Computed values

Formula	Space group	System	Theory	Remark	Result	experimental value
Y₂ScMg	No. 99	-	hybrid DFT (HSE06)	without LO-TO splitting	highest-frequency Γ mode without LO–TO splitting 245 cm-1	-
Ga4PAs2Sb	I-4	-	DFT (LDA)	-	cell volume per atom 23.0 Å³ per atom	-
Li2HgSnTeSe3	Cm	-	DFT (r2SCAN)	-	ΔH_f -0.74 eV/atom	-
6H-zinc sulfide	No. 186	at 1.5 GPa	Stillinger-Weber (force field)	-	cell volume per atom 19.4 Å³ per atom	ZnS (4-layer polytype, P63mc) at ambient pressure: volume 19.81 Å³/atom (diffraction)
SnZnSeTe	No. 6	-	SevenNet-l3i5 (machine-learned potential)	-	arithmetic mean of the Voigt and Reuss shear moduli 7.10 GPa; Young's modulus E in the Hill approximation 17.63 GPa; Voigt-Reuss-Hill Poisson ratio ν_VRH 0.242; longitudinal sound velocity v_l (polycrystalline) 1.977 km s⁻¹; polycrystalline transverse sound velocity 1.153 km s⁻¹; Θ_D (elastic) 122.0 K	-
Ba₂MgSe₃	No. 71	-	WC	-	reciprocal of the direction-averaged inverse hole effective mass 0.464 mₑ; optical transition energy (median) 5.157 eV	-
LiMgSb	No. 186	-	hybrid DFT (HSE06)	-	calculated VBM–CBM gap 1.61 eV	-
LiHTe	No. 11	-	DFT (PBEsol)	doubtful	orientationally averaged electronic relative permittivity ε_r,∞ 6.425; direction-averaged n(0) 2.535	-
Ti2NbV2Fe	C2/m	-	PET-OMat-S (machine-learned potential)	-	ΔH_f -0.06 eV/atom	-
Ti2VMo9	Immm	-	PET-MAD-S 1.6 (machine-learned potential)	-	arithmetic mean of the Voigt and Reuss shear moduli 75.32 GPa; Young's modulus E in the Hill approximation 197.6 GPa; ω_max(Γ) of the simulation cell 273.9 cm-1; energy of mixing ΔE_mix (reference states: VMo₃ and TiMo₃, both in space group Fm3̄m) -2.410 meV per atom; Voigt-Reuss-Hill Poisson ratio ν_VRH 0.312; longitudinal sound velocity v_l (polycrystalline) 5.519 km s⁻¹	-
La₂GaSi₃	No. 25	-	hybrid DFT (HSE06)	-	calculated VBM–CBM gap 0.00 eV	-
CaRu2GeAs	I4mm	-	hybrid DFT (HSE06)	without LO-TO splitting	highest-frequency Γ mode without LO–TO splitting 292 cm-1	-
In₃Ga₄P₄As₃	No. 160	-	r²SCAN+SOC	doubtful: it includes the strain energy of another functional's geometry	ΔH_f -0.41 eV/atom	-
MgCdSSe	No. 160	-	PET-OMAD-S (machine-learned potential)	-	cell volume per atom 25.3 Å³ per atom	-
CuAu₂NiIn	No. 156	on the lattice of CuAu2AgIn	DFT (PBEsol)	-	electronic DOS in a window of about ±0.2 eV centered on the Fermi energy 0.615 states/eV per atom	-
RuNiAl₂	No. 225	-	hybrid DFT (HSE06)	-	electronic DOS in a window of about ±0.2 eV centered on the Fermi energy 0.305 states/eV per atom; avg. Fermi velocity v_F 5.093 10⁵ m/s	-